Simulation summary

[PBEsol] (001)-oriented rock-salt TiN surface, d_slab = 10.5 Å: work function = 2.95 eV [experiment: TiN (Fm-3m): work function 4.7 eV]
[rev-vdW-DF2] WSTe (#187), Cr_{W} (next to 6 Te), 12.5% Cr doping (remark: doubtful): lattice constant a = 3.331 Å, lattice constant c = 13.27 Å, mean distance from the doped site to its 6 nearest neighbours = 2.633 Å, change in volume per atom = -0.727 %
[PBEsol] (100)-oriented SnSiO4 surface (#82), d_slab = 10.5 Å: calculated smallest direct gap = 2.606 eV
[PBE] InVO3 (#155): elastic constant C13 = 130.8 GPa, elastic constant C33 = 214.5 GPa, elastic constant C44 = 64.72 GPa, largest spin moment on one atom = 1.511 μB
[AM05] LuFeGaO4 (#8) (remark: doubtful): density of states within about 0.4 eV of the Fermi level = 0.427 states/eV per atom, spin polarisation near the Fermi level = -95.53 %
[PBEsol] (100)-oriented TiAsTe surface (#71), d_slab = 5.3 Å: surface energy = 1.07 J/m2
[PET-OMAD-S (machine-learned potential)] Zr2Si2SeS (#99): volume = 17.3 Å³/atom
[PBEsol] L10 AuCu (remark: doubtful): lattice constant a = 2.824 Å [experiment: a = 2.8, c = 3.67 Å (diffraction)]
[PBEsol] Co3Ni4Cu3 (#156), Pd_{Ni} (site 3 of 4), 8.33% Pd doping: density of states within about 0.4 eV of the Fermi level = 0.952 states/eV per atom, spin polarisation near the Fermi level = -46.91 %, net spin moment of the cell = 20.01 μB, largest spin moment on one atom = 1.738 μB
[PBEsol] Cu2ZnHfSe4 (#5): lattice constant a = 7.954 Å, lattice constant b = 11.34 Å, lattice constant c = 5.624 Å, density = 6.360 g/cm³, mean distance to the nearest neighbour = 2.421 Å, mean distance from Hf to its 4 nearest neighbours = 2.524 Å
[revPBE] LiScSe2 (#160): volume = 28.2 Å³/atom
[PBEsol] (010)-oriented Ge2SSe surface (#8), d_slab = 5.8 Å: surface energy = 0.44 J/m2
[LDA (VWN)] romarchite (SnO), freestanding sheet, number of layers: 1: calculated band gap = 2.95 eV [experiment: SnO (P4/nmm): optical gap 4.2 eV (nanostructure, 1 layer, electron energy-loss onset)]
[SevenNet-l3i5 (machine-learned potential)] ZrSiC2 (#186): volume = 13.9 Å³/atom
[PBE] (010)-oriented HfNbN2 surface (#12), d_slab = 4.6 Å: mean distance to the nearest neighbour = 2.065 Å, distance between the film's outermost nuclei = 3.019 Å, shortest distance between two atoms = 1.994 Å
[SCAN] famatinite-type Cu3AsSe4, Zn_{Cu} (site 2 of 2), 16.7% Zn doping: density of states within about 0.4 eV of the Fermi level = 0.350 states/eV per atom